Computed values

DFT (LDA) predicts that GdGa3O6 (R3) has a maximum site-projected spin moment of 6.779 μB.
HSEsol gives rhombohedral copper chromium disulfide (CuCrS₂) (R3m, rhombohedral) a maximum site-projected spin moment of 3.067 μB. In the lab, it shows an ordered moment of 2.37 μB (for Cr, by neutron diffraction).
DFT-PBEsol predicts that a neutral germanium vacancy in monoclinic GeSi₂N₄ (Cc, monoclinic) (28-atom simulation cell) (remark: doubtful) has a maximum site-projected spin moment of 0.257 μB.
PW91 predicts that an ultrathin sheet of vanadium(IV) fluoride (VF₄) has a maximum site-projected spin moment of 0.963 μB.
DFT-HSE06 gives a sheet of FeNiI4 a maximum site-projected spin moment of 3.550 μB.
DFT (LDA) predicts that MnS (R-3m) has a maximum site-projected spin moment of 4.364 μB. Experiment gives MnS (α, Fm-3m) an ordered moment of 5 μB (for Mn, 4.2 K).
DFT-PBE gives a neutral Ge vacancy (site 1 of 3) in Ge3Si3N8 (Pm) (28-atom cell) a maximum site-projected spin moment of 0.913 μB.
HSEsol predicts that cubic BaLaFe₂O₆ (Fm-3m, cubic) has a maximum site-projected spin moment of 3.688 μB.
DFT-PBE gives a neutral lanthanum vacancy in A-lanthanum(III) oxide (biaxial ε_∥ = +1% on (0001), 30 atoms/cell) a maximum site-projected spin moment of 0.262 μB.
PBE+U predicts that KCrO2 (C2/m) has a maximum site-projected spin moment of 2.986 μB.
HSEsol predicts that an ultrathin sheet of ordered CrOBr₀.₇₅Cl₀.₂₅ has a maximum site-projected spin moment of 2.463 μB.
DFT-PBEsol gives cubic Rb₄MoS₄ (P-43m, cubic) a maximum site-projected spin moment of 1.324 μB.
DFT-r2SCAN gives an ultrathin sheet of monoclinic VSn₄S₁₀ (C2/m, monoclinic) (2 monolayers) a maximum site-projected spin moment of 1.056 μB.
r²SCAN+rVV10 predicts that manganese(II) aluminate spinel (Fd-3m, cubic) has a maximum site-projected spin moment of 3.930 μB. In the lab, MnAl2O4 (Fd-3m) shows an ordered moment of 3.3 μB (spinel, for Mn, neutron diffraction).
DFT-PBE predicts that a fluorine-on-oxygen substitution (next to 2 Ge) in monoclinic GeSiN₂O (Cm, monoclinic) (substituted fraction x = 1/6) has a maximum site-projected spin moment of 0.099 μB.
r²SCAN+rVV10 predicts that tetragonal magnesium chromite (MgCr₂O₄) (I4₁/amd, tetragonal) has a maximum site-projected spin moment of 2.411 μB. Experiment gives it an ordered moment of 2.08 μB (for Cr, neutron diffraction).
DFT-PBE gives Fe2P (P-62m) a maximum site-projected spin moment of 2.084 μB. As measured, it has an ordered moment of 2.2 μB (for Fe, the largest, at the site with five P neighbours, by neutron diffraction).
DFT-PBEsol gives the (110) surface of EuB6 (Pm-3m) (11.7 Å film) a maximum site-projected spin moment of 6.638 μB.
DFT-HSE06 gives monoclinic LiNiP₂O₇ (C2, monoclinic) a maximum site-projected spin moment of 0.949 μB.
DFT-PBEsol predicts that a (100) slab of orthorhombic Li₂VAlO₄ (Pmmn, orthorhombic) (film 6.1 angstroms in thickness) has a maximum site-projected spin moment of 1.382 μB.
PBE+U gives a (010) slab of orthorhombic MgCoF₄ (Cmmm, orthorhombic) (film 6.6 angstroms in thickness) a maximum site-projected spin moment of 2.810 μB.
DFT-r2SCAN gives trigonal Ni₂SbPS₆ (P31m, trigonal) a maximum site-projected spin moment of 0.899 μB.
DFT-HSE06 predicts that H2CoO2 (P-3m1) has a maximum site-projected spin moment of 2.744 μB.
SCAN gives CrF2 (P21/c) a maximum site-projected spin moment of 3.752 μB. In experiments on CrF2 (P21/c), the ordered moment is 3.6 μB (monoclinic distorted rutile, for Cr, neutron powder diffraction).